PBE run on tetragonal ordered In₀.₂₅Ga₀.₂₅Sc₀.₅N (space group P4̄2m), with the lattice vectors of InGaAl₂N₄ finished: total (electronic + ionic) dielectric constant = 10.7
PBE run on tetragonal beryllium selenide (BeSe) (space group P4₂/mnm) finished: total (electronic + ionic) dielectric constant = 7.6
LDA run on KMgSb (space group P4/nmm), -3% biaxial strain in the (001) plane finished: total (electronic + ionic) dielectric constant = 11.6
LDA run on tetragonal ordered CaZr₀.₅Ti₀.₅O₂S (space group I4mm) finished: total (electronic + ionic) dielectric constant = 17.3
PBE run on orthorhombic Al₃AsSb₂ (space group Imm2), -1% isotropic strain within the (001) plane (remark: doubtful) finished: total (electronic + ionic) dielectric constant = 13.0
PBEsol run on ScInN2 (space group R-3m), at 12 GPa finished: total (electronic + ionic) dielectric constant = 33.1
PBEsol run on alpha-LiH2N (space group I-4), -4.5% biaxial strain in the (110) plane, other dimensions held finished: total (electronic + ionic) dielectric constant = 6.4
r2SCAN+D4 run on zinc-blende cadmium sulfide (space group F4̄3m) finished: total (electronic + ionic) dielectric constant = 8.9; vs observed: CdS (P63mc): static permittivity = 9.1
PBEsol run on 3R-CuRhO₂, -1.5% isotropic strain within the (0001) plane (remark: doubtful) finished: total (electronic + ionic) dielectric constant = 13.9
PBE run on trigonal lithium hexafluorostannate (Li₂SnF₆) (space group P3̄1m), under uniaxial strain of +0.5% in the [112̄0] direction finished: total (electronic + ionic) dielectric constant = 8.0
PBE+D3(BJ) run on ZrPCl (space group P3m1), +1.6% biaxial strain in the (0001) plane, other dimensions held finished: total (electronic + ionic) dielectric constant = 21.7
PBE run on orthorhombic InAl₂PAs₂ (space group Imm2), +2.4% isotropic strain within the (010) plane (remark: doubtful) finished: total (electronic + ionic) dielectric constant = 13.5
PBE run on trigonal barium antimonate (BaSb₂O₆) (space group P3̄1m), with the lattice vectors of SrSb₂O₆ finished: total (electronic + ionic) dielectric constant = 9.3
PBEsol run on TiGeO4 (space group Cmmm) (remark: doubtful) finished: total (electronic + ionic) dielectric constant = 65.5
PBEsol run on KO₃Cl phase II, with the lattice vectors of KO₃Br finished: total (electronic + ionic) dielectric constant = 7.3; vs observed: unstrained KO3Cl (P21/m): static permittivity = 5.1 (295 K, dielectric measurement at 2 MHz)
PBEsol run on tetragonal ordered Hf₀.₅Zr₀.₅O₂ (space group P4̄2₁m) finished: total (electronic + ionic) dielectric constant = 30.8; vs observed: Hf0.5Zr0.5O2 (orthorhombic Pca2_1 (ferroelectric), Pca21): static permittivity = 32 (film, 10 nm, 300 K, capacitance-electric field measurement)